According to GGA-PBE, CaFe2S4 [I41/amd] (at 6 GPa) has a maximum atom-resolved spin moment of 1.056 Bohr magnetons. At the r²SCAN level, Bi3Mn2FeO9 [C2/m] shows a maximum atom-resolved spin moment of 4.100 Bohr magnetons. At the HSE level, CrTi3HfN5 [I4mm] shows a maximum atom-resolved spin moment of 2.368 Bohr magnetons. According to r²SCAN, ScBi2FeO6 [R3] (under biaxial strain of +2% in the (0001) plane, other dimensions fixed) (remark: not the ground state) has a maximum atom-resolved spin moment of 3.864 Bohr magnetons. At the GGA-PBE level, alpha-MnTe [P63/mmc] (under biaxial strain of +1.6% in the (0001) plane) shows a maximum atom-resolved spin moment of 4.015 Bohr magnetons, an energy relative to the unstrained structure of 2.695 meV per atom and an average in-plane stress (tensile positive) of 1.187 GPa. In the lab, unstrained MnTe (NiAs type, P63/mmc) shows an ordered moment of 5 μB (for Mn). At the r²SCAN level, Ba4NiRe2O12 [R3m] shows a maximum atom-resolved spin moment of 1.640 Bohr magnetons. According to HSE03, MgFeO2 [R-3m] has a maximum atom-resolved spin moment of 3.494 Bohr magnetons. According to RPBE+D3+U, HoAgSe2 [I41/amd] has a maximum atom-resolved spin moment of 3.497 Bohr magnetons. At the GGA-PBE level, Li2MnV3O8 [R3m] (-1% uniaxial strain along [0001]) shows a maximum atom-resolved spin moment of 4.121 Bohr magnetons, an energy relative to the unstrained structure of 0.608 meV per atom and a uniaxial tensile stress (negative in compression) of -1.587 GPa. According to r²SCAN, MnF2 [P42/mnm] (cell parameters taken from NiF2) has a maximum atom-resolved spin moment of 4.537 Bohr magnetons. Measurements on unstrained MnF2 (rutile, P42/mnm) find an ordered moment of 5 μB (for Mn). At the GGA-PBE level, LiCo4PBi2 [P4/mmm] (remark: doubtful) shows a maximum atom-resolved spin moment of 0.019 Bohr magnetons. According to PBE+U, K3GdV2O8 [P-3m1] has a maximum atom-resolved spin moment of 6.830 Bohr magnetons. At the PBE+U level, Sr5Mn5O14 [P-3m1] shows a maximum atom-resolved spin moment of 3.500 Bohr magnetons. According to LAK, CdMn2O4 [I41/a] (remark: not the ground state) has a maximum atom-resolved spin moment of 3.762 Bohr magnetons. According to SCAN, CrAl3O6 [R3] has a maximum atom-resolved spin moment of 2.836 Bohr magnetons. According to HSEsol, TiMn2NbO8 [Cmmm] (cell parameters taken from TiV2NbO8) (remark: doubtful: differences from other cells or methods may come from unequal k-meshes, smearings or other settings) has a maximum atom-resolved spin moment of 3.021 Bohr magnetons. At the r²SCAN level, Tl2NiVO4 [Imma] shows a maximum atom-resolved spin moment of 1.570 Bohr magnetons. At the r²SCAN level, V2Sb2Fe2O9 [P21/c] shows a maximum atom-resolved spin moment of 4.070 Bohr magnetons. According to r²SCAN, Rb2Fe2Ge2O7 [Cm] has a maximum atom-resolved spin moment of 3.680 Bohr magnetons. At the GGA-PBEsol level, MnInO3 [R3] (at 4 GPa) shows a maximum atom-resolved spin moment of 3.715 Bohr magnetons. Measurements on MnInO3 (P63cm) find an ordered moment of 3.25 μB (for Mn, at 1.5 K, by neutron diffraction, on a powder). According to r2SCAN+rVV10, Mn2STe [P-6m2] has a maximum atom-resolved spin moment of 4.205 Bohr magnetons. At the GGA-PBE level, VNiP2S6 [C2] shows a maximum atom-resolved spin moment of 2.160 Bohr magnetons. At the GGA-PBE level, CoCd8In3 [P63mc] shows a maximum atom-resolved spin moment of 0.110 Bohr magnetons. At the GGA-PBE level, Hf3Co4Pb4 [Immm] shows a maximum atom-resolved spin moment of 0.000 Bohr magnetons. According to LDA, Ni4SiGeO8 [F-43m] (under biaxial strain of -1.5% in the (001) plane) has a maximum atom-resolved spin moment of 1.530 Bohr magnetons. At the AM05 level, KLiMn3O6 [C2] (at 12 GPa) shows a maximum atom-resolved spin moment of 3.275 Bohr magnetons. At the GGA-PBE level, Mn2ZrWO8 [Amm2] shows a maximum atom-resolved spin moment of 2.998 Bohr magnetons, a density of states within about 0.4 eV of the Fermi energy of 0.193 states/eV per atom and a spin polarization near the Fermi level of 99.81 %. At the HSE level, HfVS4 [P-3m1] shows a maximum atom-resolved spin moment of 1.252 Bohr magnetons. At the r²SCAN level, monoclinic Gd2O3 [C2/m] (-3.6% biaxial strain in the (001) plane, other dimensions held) shows a maximum atom-resolved spin moment of 6.749 Bohr magnetons. At the GGA-PBEsol level, TiRuO4 [Pmn21] (-0.75% axial strain in the [001] direction) shows a maximum atom-resolved spin moment of 0.038 Bohr magnetons, an energy relative to the unstrained structure of 0.219 meV per atom and a uniaxial tensile stress (negative in compression) of -0.769 GPa. According to PBE+U, CaMn2As2O10 [Fddd] has a maximum atom-resolved spin moment of 3.570 Bohr magnetons. At the PBE+U level, Tl2NiGaF7 [Imma] shows a maximum atom-resolved spin moment of 1.850 Bohr magnetons.